Benchmark for Ta9Ni2S6 (P-62m)

Lattice constant c
- calculated, r2SCAN meta-GGA: 3.386 Å
- expt.: 3.37 Å (experimental cell quoted from Harbrecht and Franzen)

Lattice constant a
- calculated, r2SCAN meta-GGA: 10.14 Å
- expt.: 10.134 Å (experimental cell quoted from Harbrecht and Franzen)